DFT results

With PBEsol, we obtain for tetragonal Al<sub>2</sub>SnSe (I-42d) an electron effective mass of 0.08 electron masses.

Calculations on monoclinic Sr<sub>2</sub>MgIn<sub>3</sub> (Cm) with PBEsol yield a volume of 29.1 Å³ per atom.

Experiment gives ScVO4 (I41/amd) at ambient pressure an optical gap of 3.49 eV (77 K, lowest band of the luminescence excitation spectrum). With r2SCAN+D3(BJ), we obtain for monoclinic ScVO<sub>4</sub> (P2/c) (at 3 GPa) a calculated band gap of 2.20 eV.

Calculations on GaAl6P7 (I-4m2) with HSE06 yield a calculated band gap of 2.28 eV.

Calculations on tetragonal Cu<sub>2</sub>InGaS<sub>4</sub> (I-4) (on the lattice of Cu2InGaSe4) with PBEsol (remark: without LO-TO splitting) yield a highest zone-center phonon of 392 cm⁻¹.

With r2SCAN+rVV10, we obtain for orthorhombic NbNi<sub>5</sub> (Cmmm) a density of states within about 0.2 eV of the Fermi level of 0.831 states/eV per atom.

Calculations on Cd2Zn3Se2Te3 (R3m) with HSE06 yield a calculated smallest direct gap of 1.122 eV and a hole mass (harmonic mean over directions) of 0.312 m_e.

Calculations on tetragonal YScInAl (P4mm) with MS-B86bl yield a formation energy of -0.47 eV per atom.

Calculations on Sc2YN3 (Pmmn) with PBEsol yield a density of 4.994 g/cm³, a mean distance to the nearest neighbour of 2.264 Å, a lattice constant a of 3.245 Å, a lattice constant b of 4.629 Å, a lattice constant c of 9.778 Å and a mean distance from the Y site to its 6 nearest neighbours of 2.362 Å.

Calculations on tetragonal MgY<sub>2</sub> (P4/mmm) with MS-B86bl yield a volume of 30.1 Å³ per atom.

Calculations on tetragonal Co<sub>5</sub>Ni (P4/mmm) (on the lattice of Rh5Ni) with r2SCAN yield a lowest optical phonon at the zone centre (negative if imaginary) of 90.82 cm⁻¹.

With HSE06, we obtain for trigonal HfSn<sub>2</sub>O<sub>6</sub> (P-31m) (-1.2% uniaxial strain along [0001]) a lowest optical phonon at the zone centre (negative if imaginary) of 106.8 cm⁻¹.

With r2SCAN, we obtain for monoclinic Al<sub>4</sub>Si<sub>4</sub>AsP<sub>3</sub> (Cm) (remark: doubtful) an electron effective mass of 0.34 electron masses.

Calculations on hexagonal TiAuZn<sub>4</sub> (P6/mmm) with HSE06 (remark: doubtful: it includes the strain energy of another functional's geometry) yield a formation energy of -0.18 eV per atom.

Measurements on FeSbS (P21/c) find a volume of 16.59 Å³/atom (diffraction). Calculations on FeSbS (P21/c) with r2SCAN yield a volume of 16.4 Å³ per atom.

With HSE06, we obtain for trigonal Li<sub>3</sub>ScAs<sub>2</sub> (P-3m1) (remark: doubtful) a calculated band gap of 0.27 eV.